Simulation summary

formula; space group; case; functional; result; measured
monoclinic Hf₂TiSnSe₈; #12; -; optPBE-vdW; calculated Eg 0.00 eV; -
orthorhombic SrIrGe₃; #42; -; PET-OMAD-S (machine-learned potential); volume per atom 19.9 Å³/atom; -
monoclinic BeAlSiP₃; #9; -; PET-OMat-S+D3(BJ) (machine-learned potential); "GH 58.81 GPa; VRH-averaged elastic modulus E 145.8 GPa; frequency of the highest optical mode at Γ in the computed cell 598.5 cm-1; isotropic Poisson ratio (VRH) 0.239; polycrystalline P-wave velocity 8.316 km/s; S-wave velocity of the polycrystalline material 4.868 km/s"; -
monoclinic La₄O₂Te₃S; #8; -; r2SCAN; volume per atom 27.1 Å³/atom; -
tetragonal CsKTeBr₄I₂; #119; -; r2SCAN; "ε∞ (isotropic average) 4.122; n∞ (orientational average) 2.030"; -
rhombohedral ordered Sr₀.₅Ca₀.₅Cl; #166; -; LDA; B0 32 GPa; -
triclinic Li₂ScTlS₂Se₂; #1; -; HSE06; longest Tl–neighbour distance in the first coordination sphere 2.641 Å; -
tetragonal TiTa₂Si₂; #127; -; SOGGA11; formation energy -0.59 eV atom⁻¹; -
A15 Nb3Sn; Pm-3n; -; PBEsol; volume per atom 18.2 Å³/atom; volume 18.42 Å³/atom (diffraction)
orthorhombic BaSrAg₂Ge₆; #38; -; PBEsol; B0 66 GPa; -
orthorhombic Ga₃AlAs₃N; #25; cell parameters taken from Ga₃AlP₃N; HSE06; average DOS within approximately ±0.2 eV of the Fermi level 0.017 states/eV per atom; -
orthorhombic TaRuSi; #63; -; MACE-MPA-0 (machine-learned potential); B0 250 GPa; -